TiPt3Sb5 [P21/c] was studied in r2SCAN+rVV10, where its calculated band gap equals 0.00 eV.
Within r2SCAN, Al4Ge3 [C2221] is found to have a calculated band gap of 0.00 eV.
Within HSE06, Co1 Cs2 Fe2 O6 [Cm] is found to have a calculated band gap of 2.83 eV.
Within r2SCAN, Ga1 Hf1 Ni1 [P6̄2m] is found to have a calculated band gap of 0.00 eV.
Al1 Ba1 Ni1 Si2 [R3m] was studied in r2SCAN, where its calculated band gap equals 0.00 eV.
Within LDA, lithium iron nitride (Li₃FeN₂) [Ibam] is found to have a calculated band gap of 0.35 eV.
Within r2SCAN, Ca1 In2 O6 Ti1 [Pnma] is found to have a calculated band gap of 3.31 eV.
MnFeSe2I [P-1] was studied in r2SCAN+rVV10, where its calculated band gap equals 0.92 eV.
Within r2SCAN, Ir1 Mn4 Te5 [P6₃/mmc] is found to have a calculated band gap of 0.00 eV.
Al14 Cu1 Ni18 Zr6 [Pm3̄] was studied in r2SCAN, where its calculated band gap equals 0.00 eV.
Na2 Pb1 Tc1 [P4/mmm] was studied in r2SCAN, where its calculated band gap equals 0.00 eV.
Within r2SCAN+rVV10, Sb1 Se4 Si1 [P1̄] is found to have a calculated band gap of 0.78 eV.
F6 K1 Sc1 Tl2 [Fm3̄m] was studied in HSE06, where its calculated band gap equals 5.99 eV.
Within r2SCAN+rVV10, MgAgSb [I-4c2] is found to have a calculated band gap of 0.27 eV. Measurements on it find a band gap of 0.16 eV (estimate from experiment).
thallium(III) selenide (Tl₂Se₃) [R3̄m] was studied in r2SCAN+rVV10, where its calculated band gap equals 0.00 eV.
Nb1 Se1 Zr1 [P4/nmm] was studied in r2SCAN, where its calculated band gap equals 0.00 eV.
Within r2SCAN, Ni4Pd5Au3 [P4/mmm] is found to have a calculated band gap of 0.00 eV.
Al4 Fe16 Ge3 O32 [P1] was studied in HSE06, where its calculated band gap equals 0.97 eV.
MnScO3 [Cc] was studied in HSE06, where its calculated band gap equals 2.66 eV.
LaRhAl4Si2 [R-3m] was studied in r2SCAN, where its calculated band gap equals 0.00 eV.
Within HSE06, stannite CuZn2InS4 [I-42m] is found to have a calculated band gap of 2.05 eV.
Within HSE06, IrSbP [Pbca] is found to have a calculated band gap of 1.34 eV.
Within r2SCAN+U, B1 Co1 O5 Ru1 [C2/c] is found to have a calculated band gap of 0.78 eV.
Within r2SCAN, AlB2-type chromium diboride (nonmagnetic calculation) is found to have a calculated band gap of 0.00 eV. In the lab, CrB2 (P6/mmm) shows a band gap of 0 eV (a metal, no gap).
Within HSE06, FeOsO4 [P2/c] is found to have a calculated band gap of 1.18 eV.
Hf2 O6 Pb1 Sr1 [R3] was studied in HSE06, where its calculated band gap equals 4.53 eV.
Within HSE06, alpha-beryllium chloride [Ibam] is found to have a calculated band gap of 7.87 eV.
Within r2SCAN+rVV10, Be1 Cu1 Li1 O4 Si1 [I4̄] is found to have a calculated band gap of 1.80 eV.
Within r2SCAN, Cu2 O6 Ru1 W1 [P1̄] is found to have a calculated band gap of 0.06 eV.
Fe2Pd6B [Fm-3m] was studied in r2SCAN, where its calculated band gap equals 0.00 eV.
Within r2SCAN, N3 Pa1 Re1 [Pnma] is found to have a calculated band gap of 0.00 eV.
Within r2SCAN, Bi5 La3 Ti1 [P6₃/mcm] is found to have a calculated band gap of 0.00 eV.